Computed values

crystal & space group & case & functional & remark & result & experiment \\
\hline
D022 TiAl₃ & - & +0.75% biaxial strain parallel to (001) & LDA & - & wavenumber of the lowest-lying optical phonon at the Brillouin zone centre (negative if imaginary) 202.5 cm⁻¹ & - \\
rhombohedral Sb & R-3m & - & PBE+SOC & doubtful & near-Fermi-level density of states (DOS, window half-width ≈ 0.2 eV) 0.057 states/eV per atom & - \\
TiMo & Pm3̄m & - & EAM (force field) & - & shear modulus (VRH average) 85.55 GPa; aggregate Young's modulus Y (VRH) 221.2 GPa; elastic constant C11 265.4 GPa; elastic constant C12 134.1 GPa; elastic constant C44 102.1 GPa; ν (Hill average) 0.293 & - \\
fluorite-type LaH₂ & Fm3̄m & - & r2SCAN & doubtful & electrical resistivity at 300 K 21.7 μΩ cm & resistivity = 30 μΩ cm (295 K) \\